First-principles data

formula  symmetry  case  theory  remark  calculated direct gap E_g,dir [eV]  experimental value
WMoS4  P-6m2, no. 187  -3% isotropic strain within the (0001) plane  HSE06@PBE  -  2.666  unstrained WMoS4 (alloy, P63/mmc): smallest direct gap = 1.85 eV (photoluminescence)
Pt5S7Se3  P3m1, no. 156  -  HSE06@PBE  doubtful: the k-points may have missed a band edge, or a crossing of bands  1.067  -
H2SO3  P1  -  r2SCAN+D3(BJ)  -  5.992  -
ScGaAlN3  Imm2, no. 44  in the ScInAlN3 lattice  LDA  -  1.706  -
monoclinic NaOH  P21/m  -0.8% uniaxial strain along [001]  HSE06@PBE  -  4.611  -
Zn2PI  R3m  at 1.5 GPa  HSE06@PBE  -  1.894  -
YAgO2  P63/mmc  +3.6% biaxial strain in the (0001) plane  HSE06@PBE  -  4.223  -
InAl3As4  Cm, no. 8  -  HSE06  -  2.083  -
half-Heusler TiPtGe  -  -  GW (G0W0 from PBE)  -  2.129  -
GeSc2SeTe3  Imm2  -  LAK  -  0.696  -
Sc3InN4  P4/mmm  -  r2SCAN  -  0.732  -
ZnTe  -  -  PBE0@PBE  -  2.975  band gap = 2.26 eV (cubic, 300 K)
HfZrBr8  P2  on the lattice of HfZrCl8  HSE06@PBE  -  3.812  -
Zn5S3Se2  R3m, no. 160  at p = 1 GPa  HSE06  -  2.799  -
Ag3AsSe3  R3c  -  HSE06@PBE  -  1.841  -
PbZrO3  Amm2  +1.6% biaxial strain in the (010) plane  LDA  -  2.771  -
Ge7Si  Amm2  -  HSE06  -  0.860  -
Mg2Hg2S3Se  P3m1  -  PBE  -  0.255  -
Na6O2BrI  P4/mmm, no. 123  -0.5% isotropic strain within the (100) plane  PBE+D4  -  1.922  -
cubic CdS  F-43m, no. 216  +1.5% isotropic strain within the (111) plane  PBEsol  -  0.902  unstrained CdS (zincblende, F-43m): band gap = 2.4 eV (300 K, direct)
CsCl-type CsAu  Pm-3m  -  PBEsol0  -  2.592  -
SnSiO4  Cmmm  +2.4% biaxial strain in the (010) plane, other dimensions held  LDA (VWN)  -  1.470  -
Sn3Ge2SiN8  Pm, no. 6  under biaxial strain of +2% in the (001) plane, other dimensions fixed  PBEsol  -  0.755  -
Mo2S3Te  P3m1, no. 156  uniaxial strain ∥ [11-20]: -1%  HSE06  -  1.200  -
K2SeO  P63mc  -0.8% uniaxial strain along [0001]  LDA  -  0.787  -
willemite-II Si3N4  -  uniaxial strain ∥ [111]: -1.5%  GFN1-xTB (tight binding)  -  4.823  unstrained Si3N4 (c (cubic), Fd-3m): band gap = 4.8 eV
NaCuO  I4/mmm, no. 139  -  PBE0  -  3.566  -
InBP2  P-4m2, no. 115  -  HSEsol  -  1.133  -
HfSiC2  P3m1, no. 156  +2% uniaxial deformation along [0001], cell otherwise fixed  PBE  -  1.185  -
ZnHgSSe  R3m, no. 160  uniaxial strain ∥ [11-20]: +1%  PBE+D3  -  0.241  -
MgGeO2  Cmc2_1, no. 36  uniaxial strain ∥ [010]: +0.75%  rev-vdW-DF2  -  2.424  -
Sc2In3Al3N8  Cmm2, no. 35  +2.25% [100]/[001] shear strain  PW91  -  1.555  -